When Sr2Nb2O7 [C2/m] is calculated with SevenNet-0 (machine-learned potential) (remark: without LO-TO splitting), the highest optical phonon frequency at Γ is 820 1/cm. In the lab, Sr2Nb2O7 (Cmc21) shows a highest zone-centre phonon of 864.9 cm⁻¹ (300 K, Raman scattering).
When In4GeS3 [I4/mmm] is calculated with PBEsol (remark: without LO-TO splitting), the highest optical phonon frequency at Γ is 211 1/cm.